{"compound": "hexagonal Gd₂O₃", "space_group": "P3̄m1", "method": "r²SCAN", "volume per atom [Å3/atom]": 14.2, "expt.": "Gd2O3 (Ia-3): volume 15.70 Å³/atom (diffraction)"}
{"compound": "Hf₂ZrTiC₂Si₂", "space_group": "Pm", "system": "superlattice, 1/1 stacking", "method": "SevenNet-l3i5 (machine-learned potential)", "θ_D from the mean sound velocity [K]": 450.8}
{"compound": "Hg₃S₂Se", "space_group": "Cc", "method": "r²SCAN", "volume per atom [Å3/atom]": 27.3}
{"compound": "CoSn₂", "space_group": "I4/mcm", "method": "r²SCAN", "volume per atom [Å3/atom]": 18.0, "expt.": "volume 18.42 Å³/atom (diffraction)"}
{"compound": "Pt₄CuAl₃", "space_group": "Pmmm", "method": "MACE-MPA-0 (machine-learned potential)", "formation energy from the elements [eV atom⁻¹]": -0.86}
{"compound": "TaNbV₂Cr₂", "space_group": "P4̄m2", "system": "superlattice, 2/2 stacking", "method": "OFR2", "DOS within ~0.4 eV of E_F [states/eV per atom]": 0.605}
{"compound": "MgGeSbAs", "space_group": "I2₁2₁2₁", "system": "superlattice, 1/1 stacking", "method": "r²SCAN", "hole effective mass m_h* harmonically averaged over directions [m0]": 0.145}
{"compound": "TaNi₂Al", "space_group": "Fm3̄m", "method": "r²SCAN", "calculated density [g/cc]": 10.34, "avg. NN distance r_NN [Å]": 2.570, "lattice parameter a [Å]": 5.935, "mean Ni–neighbor distance (8 nearest neighbors) [Å]": 2.570, "expt.": "a = 5.96 Å"}